Simulation summary

Calculations on PtSi [Pnma] (under an applied pressure of 12 GPa) with DFT-PBE yield a volume of 15 Å³ per atom. As measured, PtSi (Pnma) at ambient pressure has a volume of 14.95 Å³/atom (diffraction).
Calculations on K3OCl [Pm-3m] with DFT (LDA) (remark: without LO-TO splitting) yield a highest zone-center phonon frequency of 299 cm⁻¹.
With LDA+U, we obtain for MgZnO2 [P3m1] (remark: doubtful: it includes the strain energy of another functional's geometry) an energy relative to the Fmm2 structure of -15.73 meV/atom.
Calculations on CuAu-ordered Ga2SbAs [P-4m2] with DFT-PBE yield an elastic constant C44 of 40.63 GPa, a Poisson's ratio (Hill average) of 0.243, a Vickers hardness (empirical estimate) of 4.923 GPa, a longitudinal speed of sound in a polycrystal of 4.308 km/s, a transverse speed of sound in a polycrystal of 2.509 km/s and an elastic Debye temperature of 276.4 K.